At the r2SCAN level, Y2Au4Zn5 (space group Fmmm) shows a mean atomic volume of 18.8 Å³/atom.
At the r2SCAN+rVV10 level, CaY5Sb6 (space group C2/m) shows a mean atomic volume of 29.9 Å³/atom.
According to r2SCAN, Cr3Si-type Ti3Pt has a mean atomic volume of 15.9 Å³/atom. Experiment gives it a volume of 15.91 Å³/atom (diffraction).
According to r2SCAN, SrIn2F6 (space group C2/c) has a mean atomic volume of 20.3 Å³/atom.